Calculated properties

Crystal	Space group	System	Method	Remark	Result	measured
zirconium vanadium iodide (ZrVI6)	P-31m	-	v2-sregTM	not the ground state	highest spin moment of any atom 2.427 μ_B	-
V3MoSe2Te6	P3m1	-	SCAN+rVV10	-	highest spin moment of any atom 1.348 μ_B	-
CuBrCl	P21/m	-	rVV10+SOC	doubtful	highest spin moment of any atom 0.121 μ_B	-
hexagonal cesium vanadium trichloride	P63/mmc	-	r²SCAN	not the ground state	highest spin moment of any atom 2.617 μ_B	ordered moment = 1.97 μB (for V, extrapolated to 0 K, by neutron scattering)
manganese beryllium zinc oxide (MnBeZn2O4)	I-42m	-2.4% strain applied along the [110] axis	GGA-PBEsol	-	highest spin moment of any atom 4.003 μ_B; elastic strain energy 2.652 meV/atom; uniaxial stress (tension positive) -3.302 GPa	-
manganese metasilicate	Pmma	with the lattice vectors of CuSiO3	r2SCAN+rVV10	-	highest spin moment of any atom 4.238 μ_B	-
rubidium nickel bismuth fluoride (RbNiBiF6)	P3	-	optPBE-vdW	-	highest spin moment of any atom 1.675 μ_B	-
K2MnH5	P4/mmm	-	mBEEF	not the ground state	highest spin moment of any atom 3.506 μ_B	-
SnCoCl5F	P1	at p = 0.5 GPa	PBEsol+U	-	highest spin moment of any atom 2.703 μ_B	-
Cu2SiO4	I-42d	-0.8% isotropic strain within the (001) plane	HSE03	-	highest spin moment of any atom 0.806 μ_B; elastic strain energy 0.783 meV/atom; mean in-plane stress σ∥ (positive = tensile) -1.354 GPa	-
hexagonal gadolinia	P-3m1	-2.4% isotropic strain within the (10-10) plane	GGA-PBEsol	-	highest spin moment of any atom 6.838 μ_B; elastic strain energy 7.262 meV/atom; mean in-plane stress σ∥ (positive = tensile) -3.532 GPa	-
VSe2	R3m	-	r²SCAN	-	highest spin moment of any atom 1.076 μ_B	-